Calculated properties

PbCoHBP2O9 (P-1) by r²SCAN+U → cell volume per atom 11.3 Å³ per atom; vs expt.: volume 11.18 Å³/atom (293 K, diffraction)
trigonal PtCo₈Nb₃ (P3m1, No. 156) by r2SCAN meta-GGA → cell volume per atom 12.8 Å³ per atom